PBEsol+D3(BJ) run on CdMgO₂ [#166] finished: formation energy = -1.97 eV per atom
GAM run on Rh3Ir [Pm-3m], -1.5% uniaxial strain along [001] finished: volume = 14.1 Å³ per atom
HSE06 hybrid DFT run on Ta3Rh5 [Cmmm] finished: density of states within about 0.4 eV of the Fermi level = 0.490 states/eV per atom
r2SCAN+D3(BJ)-ATM run on RaSnO3 [Pm-3m] finished: formation energy = -2.42 eV per atom
PET-OMat-S (machine-learned potential) run on BaGeMn [#129] finished: volume = 29.9 Å³ per atom; vs lab value: volume = 26.93 Å³/atom (diffraction)
LC-ωPBE run on NaCdBi [F-43m] finished: calculated band gap = 2.96 eV
mBEEF run on Al₃CoRu₂Ti₃ [#189] finished: calculated band gap = 0.00 eV
r2SCAN meta-GGA run on Al₃Y₂Zn [#194] finished: phonon-limited resistivity at 300 K = 34.6 μΩ cm
DFT (PBEsol) run on AsGa₃InSb₃ [#25] (remark: without LO-TO splitting) finished: highest zone-center phonon = 235 cm⁻¹
DFT (PBEsol) run on Ga₄LaTi₂ [#139] finished: density of states within about 0.2 eV of the Fermi level = 0.869 states/eV per atom, shear modulus (Hill average) = 27.46 GPa, Young's modulus (Hill average) = 75.16 GPa, elastic constant C11 = 174.2 GPa, elastic constant C12 = 75.48 GPa, elastic constant C13 = 53.89 GPa
r2SCAN meta-GGA run on BaLa₂O₆Sn [#146], -3% uniaxial strain parallel to [0001] finished: static dielectric constant = 18.1
HSE06 hybrid DFT run on Si2N2O [Cmc21] finished: calculated band gap = 6.57 eV